Calculated properties

With r2SCAN0, we obtain for L12 FePd3 (Pm-3m) a unit cell dimension a of 3.854 Å. As measured, it has a = 3.852 Å (AuCu3 type, 296 K, partially ordered, 12% Pd on Fe sites, neutron powder diffraction).
Calculations on wurtzite AlN (P63mc, #186) with r2SCAN+D3 yield an average volume per atom of 10 Å³ per atom. Experimentally, it has a volume of 10.43 Å³/atom (diffraction).
With PBE, we obtain for perovskite ScSmO3 a static relative permittivity of 28. In the lab, ScSmO3 (Pnma) shows a static permittivity of 18 (perovskite, single crystal).
With optB86b-vdW, we obtain for ScGdS3 (Pnma, #62) a calculated electronic band gap of 1.1 eV. In the lab, ScGdS3 (Pnma) shows a band gap of 2.1 eV (optical band gap).
With AM05, we obtain for wurtzite ZnO (P63mc) an average volume per atom of 12 Å³ per atom. When it is measured, the volume is 11.90 Å³/atom (293 K, diffraction).
With optB86b-vdW, we obtain for Ba5B3O9F (Pnma, #62) a calculated min. direct gap of 4.18 eV. As measured, Ba5B3O9F (Pnma) has an optical gap of 5.42 eV (orthorhombic, Sr5(BO3)3F type, single crystal, 80 K, optical absorption).
With revPBE, we obtain for xenotime YPO4 (I41/amd, #141) a formation energy per atom of -2.9 eV atom⁻¹.
With PBE+D3, we obtain for c-BP a static relative permittivity of 9. When it is measured, the static permittivity is 11 (cubic, 298 K).
Calculations on rock-salt NaBr (Fm-3m) with HSE06+D3 yield a calculated min. direct gap of 5.61 eV. Experimentally, NaBr (Fm-3m) has a band gap of 7.7 eV (single crystal).
With LDA, we obtain for α-VIr (Cmmm) a formation energy per atom of -0.5 eV atom⁻¹.
With PBE+D3, we obtain for columbite Nb2MnO6 (remark: D3 may have made this false) a unit cell dimension a of 14.379 Å, a b lattice parameter of 5.779 Å and a cell length c of 5.076 Å. Measurements on it find a = 14.424, b = 5.761, c = 5.084 Å (diffraction, on the paper's own axes).
Calculations on Ni2SiO4 (Fd-3m, #227) with PBE0 yield an elastic stiffness coefficient c33 of 372 GPa, an elastic stiffness coefficient c44 of 109 GPa and an elastic stiffness coefficient c66 of 109 GPa. Experimentally, it has a C44 of 106 GPa (single crystal, 293 K, Brillouin spectroscopy).
With revTPSS, we obtain for B2 ZnTm an average volume per atom of 21 Å³ per atom. Measurements on it find a volume of 21.70 Å³/atom (diffraction).
With QSGW, we obtain for wolframite InTaO4 (P2/c) (on the r2SCAN structure) a calculated electronic band gap of 6.9 eV.
With PBE, we obtain for C14 Mn2Sc a cell length c of 8.168 Å. In experiments on it, a = 5.032, c = 8.253 Å (powder).
With revPBE+D3, we obtain for V4KO10 (Cmcm, #63) a unit cell dimension a of 3.669 Å, a b lattice parameter of 11.447 Å and a cell length c of 19.119 Å. As measured, it has a = 3.678, b = 11.612, c = 18.633 Å (diffraction, on the paper's own axes).
Calculations on iseite (Mo3Mn2O8) with SCAN yield an average volume per atom of 11 Å³ per atom. In the lab, it shows a volume of 11.50 Å³/atom (diffraction).
With r2SCAN+rVV10, we obtain for 1:2 ordered perovskite Ta2MgBa3O9 a cohesive energy E_coh of 6.77 eV atom⁻¹.
Calculations on orthorhombic Ca2Ge with OFR2 yield an average volume per atom of 27 Å³ per atom. Measurements on Ca2Ge (P63mc) find a volume of 31.39 Å³/atom (diffraction).
Calculations on CeSi (Pnma) with r2SCAN+rVV10 yield a unit cell dimension a of 8.285 Å, a b lattice parameter of 3.930 Å and a cell length c of 5.927 Å. Experiment gives it a = 8.301, b = 3.966, c = 5.965 Å (295 K, neutron powder diffraction, on the paper's own axes).
With revPBE+D3, we obtain for Ru2VGe (Fm-3m) a formation energy per atom of -0.4 eV atom⁻¹.
With DD-RSH-CAM with spin-orbit coupling, we obtain for chalcopyrite InCuS2 (on the r2SCAN structure) a calculated electronic band gap of 1.6 eV. In the lab, it shows a band gap of 1.5 eV (chalcopyrite).
With r²SCAN, we obtain for EuGe2-type SrGe2 an average volume per atom of 25 Å³ per atom. Experimentally, it has a volume of 25.11 Å³/atom (diffraction).
Calculations on gillespite I (FeBaSi4O10) with r2SCAN0 yield a unit cell dimension a of 7.514 Å and a cell length c of 16.116 Å. In experiments on it, a = 7.52, c = 16.08 Å.